First-principles data

r2SCAN+rVV10 gives orthorhombic yttrium tungstate in Pbcn, #60 a volume per atom of 21 A^3/atom.
PBE0 predicts that triclinic Zn₂Ti₃O₈ in P1̄, #2 has a volume per atom of 11 A^3/atom.
Boltzmann equation in r2SCAN predicts that monoclinic RaIn₄Se₇ in Pc, #7 (temperature: 150) has a Tr(κL)/3 at 150 K from DFT (r2SCAN) and the Boltzmann transport equation of 0.40 W/(m·K), a smallest principal value of the lattice thermal conductivity tensor at 150 K from the Boltzmann transport equation with r²SCAN of 0.32 W/(m·K), a κph anisotropy ratio (max/min, 150 K, r2SCAN-BTE) of 1.52, an average relative linewidth ⟨Γ/ω⟩ at 150 K from the r2SCAN phonon Boltzmann equation of 2.41 % and a ratio of coherence conductivity κc to total lattice thermal conductivity κL at 150 K (BTE with the r2SCAN functional) of 23.22 %.
Ziman's formula (on r2SCAN's electron-phonon coupling, with PBEsol's spin-orbit correction) gives tetragonal Hf₃Al₇Si₂ in I4̄m2, #119 (spin-orbit: if heavy) a temperature coefficient of the phonon-limited resistivity at 300 K (r2SCAN, with any spin-orbit correction) of 0.399 % per K.
HSE06 predicts that LiAgTiO3 in R3c has a formation enthalpy of -1.9 eV/atom.
B3LYP gives trigonal Li₂Ti₃Pd₂AuInAl₂ in P3m1, #156 a mass density of 6.02 g cm⁻³ and a formation energy with respect to competing phases of 135 meV/atom.
r2SCAN gives a (101̄2) slab of hexagonal Y₃InCN in P6₃mc, #186 a γ_surf of 1.2 J/m².
r2SCAN, from the optical spectrum predicts that Pd3CuIn4 in Im-3m has a ħω_p (Drude) of 7.44 eV.
r2SCAN gives NbO2 in I41/amd a transparency bandwidth above the lowest plasmon energy of 1.28 eV, an energy width of the hyperbolic regime of 1.16 eV, a C* of 43, a color coordinate L* of 81, an a* (CIE 1976 L*a*b*) of -1 and a b* value of 43.
r2SCAN predicts that a (100) slab of orthorhombic Mn₆Co₅Ge in Cmmm, #65 has a γ_surf of 2.2 J/m².
G₀W₀@r2SCAN gives orthorhombic nickel monoboride in Cmcm, #63 an excited-electron lifetime at 2 eV from one-shot GW of 7.8 fs, a G0W0 electron inelastic scattering length at 2 eV of 3.6 nm, a G0W0 electron inelastic scattering length at 5 eV of 1.6 nm, a G0W0 hole lifetime at 2 eV of 8.9 fs and a hot-hole inelastic mean free path λh at 2 eV from one-shot GW of 1.3 nm.
HSE06 predicts that rhombohedral ZrV(BO₃)₂ in R3̄, #148 has a directionally averaged coefficient of linear thermal expansion at 300 K from HSE06 within the full quasiharmonic approximation of 5.1 ppm/K and a fraction of the positive contribution to thermal expansion canceled by modes with negative Grüneisen parameters at 300 K (HSE06) of 5 %.
HSE06 gives GdAlO3 perovskite in Pnma a maximum phonon frequency ω_max at Γ (HSE06, no NAC) of 747 1/cm, a HSE06 differential Raman cross section per unit volume of the most intense peak above 50 cm⁻¹ of 33.6 10⁻⁹ per cm and steradian, a HSE06 Raman efficiency summed over all non-longitudinal modes above 50 cm⁻¹ of 151.2 10⁻⁹ per cm and steradian and a fraction of the total integrated Raman intensity in the strongest peak (HSE06) of 22 %.
r2SCAN predicts that monoclinic ScZr₄Os₅ in C2/m, #12 has a volume per atom of 17 A^3/atom.
Boltzmann equation in PET-MAD, on a structure that the potential relaxed and DFT didn't predicts that tetragonal ZnGeSi₂C₂N₂ in P4̄m2, #115 (temperature: 300) has a Tr(κL)/3 at 300 K (BTE, ML interatomic potential) of 83.03 W/(m·K), a highest principal lattice thermal conductivity at 300 K from the Peierls–Boltzmann equation with a machine-learned force field of 101.39 W/(m·K), a LTC in the most thermally resistive direction at 300 K from the phonon Boltzmann equation with MLIP force constants of 46.32 W/(m·K), a lattice thermal conductivity anisotropy ratio κ_max/κ_min at 300 K (BTE, machine-learned potential) of 2.19, a mean phonon thermal conductivity κph at 300 K for isotopically pure material (Boltzmann transport, machine-learned force field) of 100.20 W/(m·K) and a phonon ⟨Γ/ω⟩ at 300 K (MLIP, BTE) of 0.34 %.
r2SCAN predicts that tetragonal Cu₄CdZnO₈ in I4̄, #82 (temperature: 300) has a max. principal κL (300 K, BTE, r2SCAN) of 3.53 W/(m·K), an isotropic average of the lattice thermal conductivity tensor at 300 K without isotopic disorder (phonon Boltzmann equation, r2SCAN meta-GGA) of 2.95 W/(m·K), a r2SCAN BTE 4ph share of heat-carrying phonon scattering at T = 300 K of 18.4 %, a mean free path above which phonons carry half of the heat at 300 K (Boltzmann transport, r²SCAN) of 11.0 nm, a κL along a at 300 K (BTE, r2SCAN) of 2.63 W/(m·K) and a lattice thermal cond. κ_latt ∥ b (T = 300 K, r2SCAN, Boltzmann eq.) of 2.63 W/(m·K).
HSE06 with independent particles, at long wavelengths predicts that thoreaulite (SnTa₂O₆) (wavelength: 532) has a long-wavelength refractive index (HSE06-IPA) of 2.22 and a zero-frequency IPA birefringence from the HSE06 band structure of 0.130. Experiment gives it a refractive index of 2.388 (at 589 nm, least principal value).
r2SCAN gives orthorhombic MgZr₃O in Cmcm, #63 a minimum eigenvalue of the electron-phonon resistivity tensor ρe-ph at 300 K of 29.08 μΩ·cm.
r2SCAN predicts that hexagonal LaHS in P6̄m2, #187 has a formation enthalpy of -1.8 eV/atom.
HSE06 predicts that monoclinic tin niobate in C2/c, #15 has a computed smallest valence-to-conduction band separation at the same k-point of 2.61 eV and a computed band-gap energy (incl. SOC) of 2.48 eV. When it is measured, the band gap is 2.3 eV.
strained cells' levels (r2SCAN, without spin-orbit coupling) predicts that Pb7Bi4Te11Se2 in C2/m has an electron deformation potential of 3.1 eV.
Boltzmann transport in two models of scattering (r2SCAN's bands fitted to HSE06's, with spin-orbit coupling) predicts that tetragonal Tl₄SnTe₃ in I4/mcm, #140 (temperature: 600, bands: hse06, doping: 21) has a two-signed Seebeck coefficient at 600 K of -31 uV/K.
r2SCAN gives FeCo2Ni3Pt3 in Imm2 a net magnetization of 1.1 Bohr magnetons per atom.
r2SCAN gives rhombohedral ScMo₂B₆ in R3̄m, #166 a volume per atom of 9 A^3/atom.